| compound | theory | volume [Å³/atom] | measured |
|---|---|---|---|
| omeiite (OsAs2) | PET-OMAD-S (machine-learned potential) | 16.9 | volume = 16.82 Å³/atom (diffraction) |
| A15 Ta3Sb | r2SCAN | 18.3 | volume = 18.24 Å³/atom (diffraction) |